Simulation summary

Compound & Symmetry & System & Functional & Remark & Result & measured \\
\hline
molybdenum(IV) telluride & - & isolated sheet, +1.6% biaxial strain in its plane & mBEEF & - & work function φ 4.94 eV & - \\
Sc2SeTe2 & R3m & - & rev-vdW-DF2 & doubtful: the gap is so narrow that the bands may be inverted & effective mass of electrons 0.47 m0 & - \\
indium pyrosilicate & P21/m & +1.5% uniaxial strain along [100] & PBEsol & - & calculated lowest direct bandgap 2.456 eV & - \\
Ru2CoAl & P4/mmm & - & optPBE-vdW & - & mean density of states in a window of roughly ±0.2 eV centred on E_F 1.332 states/eV per atom; mean Fermi speed 2.398 10⁵ m/s; spin polarization P close to the Fermi level -44.29 %; G_Hill 96.77 GPa; Young's modulus (Voigt–Reuss–Hill average) 252.8 GPa; C11 367.6 GPa & - \\
MgCu2O3 & Pmmn & +1% uniaxial strain along [100], other dimensions held & optPBE-vdW & doubtful: the average over energy may be far from the value at the Fermi level itself, and can even change the other way & mean density of states in a window of roughly ±0.4 eV centred on E_F 0.390 states/eV per atom & - \\
ordered Ge0.125Si0.875 & R-3m & +2.4% biaxial strain in the (0001) plane & HSE06 & - & calculated E_g 0.00 eV & - \\
CSe2 & P63/mmc & - & BEEF-vdW & - & reflectance (589 nm) 48.34 %; 589 nm refractive index 4.101; imaginary part of the refractive index at 589 nm 2.394; 193 nm refractive index 0.437; imaginary part of the refractive index at 193 nm 2.219 & - \\
Hf2Rh6C & Fm-3m & - & PBEsol & - & volume 13.8 Å³ per atom & - \\
ZnAlSbS & R3m & on the lattice of CdAlSbS & LDA & - & calculated E_g 0.00 eV & - \\
IrCu2Al4 & Cmmm & - & PET-OMAD-S (machine-learned potential) & - & formation enthalpy -0.47 eV atom⁻¹ & - \\
K2VBr6 & Fm-3m & spins alternating (001) planes & mBEEF & - & magnetic moment per atom 0.00 Bohr magnetons per atom & - \\
ZnSnAsP & I212121 & +3.6% uniaxial strain along [100] & PBEsol+U & - & effective mass of electrons 0.04 m0 & - \\
TiAs4 & Cmmm & - & r2SCAN & - & mean density of states in a window of roughly ±0.4 eV centred on E_F 0.421 states/eV per atom & - \\
Hg3S2Se & P-4m2 & P-4m2 order with 44% unlike pairs & PBEsol+D3 & doubtful: it includes the strain energy of another functional's geometry & configurational energy relative to the ordered P-4m2 structure containing 22% unlike pairs 0.877 meV/atom & - \\
Ti2Ni2Zn3 & C2/m & - & r2SCAN & - & formation enthalpy -0.31 eV atom⁻¹ & - \\
Pb6Hg2TeSSe6 & I4mm & - & LDA & doubtful: it includes the strain energy of another functional's geometry & formation enthalpy -0.44 eV atom⁻¹ & - \\
ordered Mg0.375Hg0.125Zn0.5Se & P3m1 & -1% biaxial strain in the (0001) plane & DSH & - & calculated lowest direct bandgap 1.954 eV & - \\
corrosive sublimate & R-3m & - & HSE06 & - & calculated lowest direct bandgap 3.385 eV & HgCl2 (Pnma): band gap = 4.4 eV \\
carbon ditelluride & Pbcn & at 0.5 GPa & r²SCAN+D3(BJ) & doubtful & hole effective mass (harmonic mean over directions) 0.325 m0 & - \\
copper aluminium disulphide & Pmn21 & - & PBEsol & - & θ_D from elastic constants 378.8 K & - \\
Ta4FeCu3 & Pmmm & - & PBEsol & - & mean density of states in a window of roughly ±0.2 eV centred on E_F 0.696 states/eV per atom; spin polarization P close to the Fermi level 29.46 %; maximum atom-resolved spin moment 1.090 μB & - \\
AgCdPS4 & I-4 & - & SevenNet-0 (machine-learned potential) & - & frequency of the lowest Γ-point optical mode (negative values denote imaginary frequencies) 32.04 cm⁻¹ & - \\
NbFe6Ge4Si2 & P6/mmm & - & HSE06 & doubtful: this method may have relaxed the cell to another structure than the given one & volume 13.8 Å³ per atom & - \\
RbMnPO4 & P21 & - & r2SCAN & - & maximum atom-resolved spin moment 4.530 μB & ordered moment = 4.21 μB (for Mn, 2 K, neutron powder diffraction) \\